Crystal, Symmetry, Case, Functional, Result, experiment
Pt3Al, Pm-3m, "+1.6% biaxial strain in the (110) plane, other dimensions held", r2SCAN meta-GGA, electronic density of states near the Fermi level (within about 0.2 eV) 0.685 states/eV per atom; average v_F 3.906 10⁵ m/s; ΔE vs. the undeformed cell 12.92 meV atom⁻¹; average of the two in-plane principal stresses (tension taken as positive) 8.283 GPa, -
N-niobium pentoxide, C2/m, -2% biaxial strain in the (001) plane, r2SCAN meta-GGA, atomic volume 13.7 Å³/atom, unstrained Nb2O5 (C2/c): volume = 11.91 Å³/atom (diffraction)
cubic PmPo, Fm-3m, -, r2SCAN meta-GGA, atomic volume 33.8 Å³/atom, volume = 32.16 Å³/atom (diffraction)
Ta3Ru3Pd2, Pmmm, -2.25% biaxial strain in the (100) plane, WC, electronic density of states near the Fermi level (within about 0.2 eV) 0.738 states/eV per atom, -